DFT results

Al2BAs3 [Imm2] was studied in HSE, where its calculated min. direct gap equals 1.785 eV.
Within HSE, Ir2IBr5 [P1] is found to have a calculated band-gap energy of 2.57 eV.
the Ta-W-Mo compound TaWMo2 [Imm2] was studied in GGA-PBEsol, where its bulk modulus B0 equals 274 GPa.
The (10-11) surface of La-V-Sn compound LaV6Sn6 [P6/mmm] (slab thickness = 4.2 Å) was studied in BLYP (remark: doubtful: it includes the strain energy of another functional's geometry), where its surface formation energy equals 0.72 J m-2.
Within HSE12, SrMnGe (strontium manganese germanide) [P4/nmm] is found to have a D(E) averaged from about 0.2 eV below to about 0.2 eV above EF of 0.303 states/eV per atom, a spin polarisation near the Fermi level of -9.33 % and a maximum local spin moment of 4.073 μB. Experiment gives it an ordered moment of 3.29 μB (powder, for Mn, neutron diffraction).
Cobalt at the tungsten position in Ba2WO5 (barium tungsten oxide) [Pnma] (substitution level 1/4) was studied in r2SCAN+rVV10, where its net μ_spin per cell equals 3 μB and its maximum local spin moment equals 1.650 μB.
Hafnium at the yttrium position in a sheet of YI3 (yttrium iodide) (substitution level 1/8) was studied in r²SCAN, where its ΔE_sub equals 3.17 eV.
Within SevenNet-l3i5+D3(BJ) (machine-learned potential), a nanosheet of GaSF [P3m1] (4-layer-thick film) is found to have an energy of cleavage of 0.58 J m-2.
Within GGA-PBEsol, the (0 0 1) surface of YCu3P2 (yttrium copper phosphide) [C2/m] (slab thickness = 12.7 Å) is found to have a D(E) averaged from about 0.2 eV below to about 0.2 eV above EF of 0.202 states/eV per atom.
Within HISS, rock-salt ZnSe is found to have a polycrystalline Poisson's ratio ν (Hill average) of 0.269, a vL (polycrystal) of 4.764 km s⁻¹, a polycrystalline transverse sound velocity of 2.679 km s⁻¹ and a ΘD (elastic) of 334.2 K. Experimentally, ZnSe (F-43m) has a Poisson's ratio of 0.28 (polycrystal, CVD), a longitudinal speed of sound of 4.27 km/s (298 K), a transverse speed of sound of 2.46 km/s and a Debye temperature of 276 K (calorimetric, T→0 limit from published cryogenic heat capacities).
Within MS0, SrCaZr2O6 (strontium calcium zirconium oxide) [Pmn21] is found to have a median optical transition energy E_med of 8.894 eV.
Within r2SCAN+D3(BJ), PtSSe [R-3m] is found to have a V/N of 20.2 Å³/atom.
Sodium at the gadolinium position in A-type Gd2O3 (16.7% Na-doped) was studied in r²SCAN, where its net μ_spin per cell equals 33 μB and its maximum local spin moment equals 6.880 μB.
Within GGA-PBEsol, MgCd2Hg2Se5 (magnesium cadmium mercury selenide) [I-4m2] (remark: without LO-TO splitting) is found to have a highest Γ-point phonon frequency of 289 1/cm.
AgAlTeSe [I212121] was studied in r²SCAN, where its calculated band-gap energy equals 1.19 eV.
the Hf-Au-Al compound HfAu2Al [P63/mmc] was studied in r²SCAN, where its D(E) averaged from about 0.2 eV below to about 0.2 eV above EF equals 0.436 states/eV per atom.